Formula; Symmetry; Functional; Average volume per atom [Å3/atom]; experiment
rock-salt indium mononitride; -; PET-OMAD-S (machine-learned potential); 12.6; InN (P63mc): volume = 15.39 Å³/atom (diffraction)
Na (elemental sodium); P6_3/mmc; SevenNet-l3i5 (machine-learned potential); 36.9; volume = 37.81 Å³/atom (5 K, diffraction)
Si2GeSn; P3m1; PBE; 24.9; -
CuSr2O4; I4/mmm; PBE+D3(BJ); 13.2; -
TiTaSi4; P21/m; r2SCAN; 14.5; -
Ge2SeTe; P2_1/m; rev-vdW-DF2; 25.6; -
Zn2Mg2CdO5; Cm; PBE; 13.1; -
Cs2AgBiI6; Fm-3m; PBEsol; 42.5; -
AlCoO3; R-3; LDA; 8.3; -
perovskite BaZrS3; Pnma; PBEsol; 24.3; -
Ir4Ni2Pd2Ge3Si5; Pm; PBEsol; 14.1; -
AlCo8Nb3; C2/m; MACE-MPA-0 (machine-learned potential); 12.4; -
Pd2GeSi; Pmc2_1; PBE; 15.8; -
AlIrMnTa; F-43m; LDA; 13.7; -
Ga6InAlSb8; F-43m; PET-OMAD-S+D3(BJ) (machine-learned potential); 28.3; -
In2SeS; R3m; PBE+D3(BJ); 27.4; -